DFT results

GaAl2N3 (P6_3mc), biaxial ε_∥ = +0.5%, (0001) plane by hybrid DFT (HSE06) -> calculated band gap 4.55 eV; vs observed: GaAl2N3 (alloy, P63mc): band gap 4.87 eV (film, optical transmittance and reflectance)
CuPt-ordered Ga2AsSb (R3m), biaxial ε_∥ = +3%, (0001) plane by hybrid DFT (HSE06) -> calculated band gap 0.18 eV; vs observed: unstrained GaAs0.5Sb0.5 (alloy, F-43m): band gap 0.81 eV
Ga3AlN3P (P3m1) by SCAN+rVV10 -> calculated band gap 0.00 eV
SrAu2In (R-3m) by SCAN -> calculated band gap 0.00 eV
COS (R3m), P = 4.5 GPa by r2SCAN+rVV10 -> calculated band gap 4.37 eV
Te (R-3), at 1 GPa by WC -> calculated band gap 0.00 eV; vs observed: Te (P3221) at ambient pressure: band gap 0.33 eV
YSeO3F (P21/m), -1.5% uniaxial strain along [100] by SCAN0 -> calculated band gap 6.45 eV
CuSi2P3 (Imm2) by hybrid DFT (HSE06) -> calculated band gap 0.29 eV